Within r2SCAN meta-GGA, CaF2-type PtGa2 (+1.12% [110]/[001] shear strain) (remark: without LO-TO splitting) is found to have an ω_max(Γ) of 167 1/cm. Ti2CGe in P63/mmc (at the lattice parameters of Ti2CS) was studied in r2SCAN meta-GGA (remark: doubtful), where its DOS near EF (about ±0.2 eV) equals 0.613 states/eV per atom. ScAlN2 in P4/nmm was studied in MACE-MPA-0 (machine-learned potential), where its formation energy equals -1.49 eV atom⁻¹. CuInO2 in I-42d was studied in DFT (PBE), where its V/N equals 14.3 Å³ per atom. Measurements on CuInO2 (R-3m) find a volume of 13.60 Å³/atom (diffraction). half-Heusler TiCoSb in F-43m was studied in r2SCAN meta-GGA, where its formation energy equals -0.68 eV atom⁻¹. Hf3VN4 in Pm-3m was studied in LDA (VWN) (remark: not the ground state), where its DOS near EF (about ±0.2 eV) equals 0.517 states/eV per atom, its spin polarization ratio near the Fermi energy equals 28.05 % and its largest single-site spin moment (m_max) equals 1.174 μB. Within BLYP, hexagonal close-packed Y (pressure: 1.5 GPa) is found to have a basal-plane ρλ of 12.86 10⁻¹⁶ Ω m² and an out-of-plane (c-axis) ρλ product of 5.655 10⁻¹⁶ Ω m². Zr2ScB6 in R-3m was studied in DFT (PBE), where its calculated bandgap energy equals 0.00 eV.